Calculated properties

Ir2RhSe8 [P-1] / PET-OMAD-S (machine-learned potential) / volume: 19 A^3/atom
CaPtSb2 [P4/nmm] / SevenNet-0 (machine-learned potential) / volume: 25 A^3/atom
Al6PAs5 [R3] / DFT-HSE06 / volume: 22 A^3/atom
ordered Ta0.5Nb0.5N [Pmma] / DFT-PBEsol / volume: 10 A^3/atom
Mg2PdAl [P4/mmm] / SevenNet-0 (machine-learned potential) / volume: 17 A^3/atom
YSiGe [P63/mmc] / r2SCAN+SOC / volume: 20 A^3/atom
C18Cl12 [C2/c] / DFT (LDA) / volume: 17 A^3/atom
Ti4Mn3Pd [P4/mmm] / SevenNet-l3i5 (machine-learned potential) / volume: 14 A^3/atom
As2SO2 [P1] / SevenNet-l3i5+D3(BJ) (machine-learned potential) / volume: 19 A^3/atom
CrAu5 [C2/m], +1% uniaxial strain along [001] / PET-OMat-S (machine-learned potential) / volume: 17 A^3/atom
NbMn4Mo5 [P4/mmm] / DFT-PBEsol / volume: 14 A^3/atom
lead carbonate [Pmmn] / PET-OMat-S (machine-learned potential) / volume: 13 A^3/atom [measured: PbCO3 (Pnma): volume 13.50 Å³/atom (diffraction)]
Ta2Mo8AlNi [P-1] / DFT-HSE06 / volume: 15 A^3/atom
In2GaBP4 [Amm2] / DFT-PBEsol / volume: 20 A^3/atom
Au5In2Sn [I4/mmm] / DFT-PBEsol / volume: 19 A^3/atom
ordered AlP0.4As0.2Sb0.4 [Imm2], P = 1.5 GPa / DFT-PBEsol / volume: 24 A^3/atom